First-principles data

| compound | space group | system | experiment | functional | remark | calculated electronic band gap [eV] |
|---|---|---|---|---|---|---|
| trigonal Te | P3$_{1}$21 | +3% biaxial strain in the (0001) plane | unstrained Te (P3121): band gap = 0.33 eV (0 K) | DFT (LDA) | doubtful: the gap is so narrow that the bands may be crossed or inverted | 0.03 |
| Al$_{3}$ScZn$_{2}$O$_{8}$ | R$\bar{3}$m | +0.8% biaxial strain in the (0001) plane | - | WC | - | 3.60 |
| VCrTe$_{4}$ | Imma | at 2 GPa | - | hybrid DFT (HSE06) | - | 0.00 |
| ordered Ga$_{0.75}$In$_{0.25}$Sb | P3m1 | - | Ga0.75In0.25Sb (alloy, F-43m): band gap = 0.5 eV (polycrystal, 300 K, electrical and optical) | DFT (r2SCAN) | - | 0.00 |
| ordered Sn$_{0.75}$Si$_{0.25}$Se$_{2}$ | C2/m | - | - | DFT (LDA) | - | 0.00 |
| fluorite-type CuAl$_{2}$ | Fm$\bar{3}$m | +1% biaxial strain in the (111) plane, other dimensions held | unstrained CuAl2 (CuAl2 type, I4/mcm): band gap = 0 eV (a metal, no gap) | WC | - | 0.00 |
| ZrSnSr$_{2}$O$_{6}$ | Pmm2 | - | - | HSE06@PBE | - | 4.37 |
| NbFeO$_{4}$ | Cmmm | - | NbFeO4 (alloy, Pbcn): band gap = 2.08 eV (photoelectrochemical spectral response) | DFT (PBE) | not the ground state | 0.00 |
| VBr$_{3}$ | - | 2D form, +1% biaxial strain in its plane | - | DFT (PBEsol) | - | 0.00 |
| orthorhombic perovskite SnSrO$_{3}$ | Pnma | - | optical gap = 3.88 eV (298 K, direct allowed, undoped sample, UV-visible absorption) | PBE0 | - | 3.85 |
| rutile (TiO$_{2}$) | - | +3% shear strain between [001] and [100] | unstrained TiO2 (rutile, P42/mnm): band gap = 3.03 eV | HSE03 | - | 3.09 |
| Al$_{2}$O$_{3}$ | R3m | +2.4% uniaxial strain along [0001], other dimensions held | unstrained Al2O3 (α, R-3c): band gap = 8.7 eV (single crystal) | PBE+D3 | doubtful | 3.98 |
| stishovite (SiO$_{2}$) | P4$_{2}$/mnm | - | optical gap = 8.75 eV (single crystal, 290 K, optical absorption threshold) | HSEsol | - | 7.17 |
| InSc$_{2}$YN$_{4}$ | P2/m | - | - | hybrid DFT (HSE06) | - | 1.86 |
| InB$_{6}$As$_{7}$ | Fmm2 | - | - | GFN1-xTB (tight binding) | - | 0.00 |
| In2NSb | R3m | +0.75% uniaxial strain along [11-20] | - | DFT (r2SCAN) | - | 0.00 |